DFT results

Within PBEsol, naquite (FeSi) (at 4 GPa) (remark: without LO-TO splitting) is found to have a highest-frequency Γ mode without LO–TO splitting of 493 cm-1. Measurements on FeSi (cubic B20, P213) at ambient pressure find a highest zone-centre phonon of 436 cm⁻¹ (Raman scattering).
Re$_3$SnS$_4$Te$_4$ (R3m) was studied in MS0, where its density of electronic states g(E) within roughly 0.4 eV on either side of the Fermi level equals 0.397 states/eV per atom.
Within DD-r²SCANH, C$_6$H$_2$Br$_2$N$_2$O (P2$_1$2$_1$2$_1$) (at 1 GPa) is found to have a calculated band-gap energy of 3.9 eV.
Within r2SCAN, In$_2$Al$_3$BN$_6$ (R3) is found to have an orientationally averaged effective hole mass (harmonic average) of 1.588 m₀.
MgWN$_2$ (P6$_3$/mmc) was studied in OFR2, where its orientationally averaged effective hole mass (harmonic average) equals 0.380 m₀.
Within HSE06, V$_5$Zn$_2$Al (I4/mmm) is found to have a density of electronic states g(E) within roughly 0.2 eV on either side of the Fermi level of 0.430 states/eV per atom.
Within MACE-MPA-0 (machine-learned potential), W5MoN6 (P3m1) (remark: without LO-TO splitting) is found to have a highest-frequency Γ mode without LO–TO splitting of 529 cm-1.
HfZr$_5$C$_3$N$_3$ (Cm) was studied in PET-MAD-S 1.6 (machine-learned potential), where its lowest optical phonon frequency at Γ (imaginary shown as negative) equals 125.8 cm-1.
Within r²SCAN+D4+SOC, C$_6$H$_6$N$_2$O$_2$Te (P$\bar{1}$) (at 0.5 GPa) is found to have an average volume per atom of 11 Å^3/atom.
Within r2SCAN, Hf3Ru4Ge4 (Immm) is found to have a density of electronic states g(E) within roughly 0.4 eV on either side of the Fermi level of 0.599 states/eV per atom.
cubic Laves phase YCo2 (Fd-3m) (+1.6% biaxial strain in the (111) plane) was studied in PBEsol, where its average volume per atom equals 15 Å^3/atom. When unstrained YCo2 (Fd-3m) is measured, the volume is 15.65 Å³/atom (diffraction).
Within GAM, Ru$_6$CoIr (Pm$\bar{3}$) is found to have a total magnetic moment per atom of 0.2 μB per atom.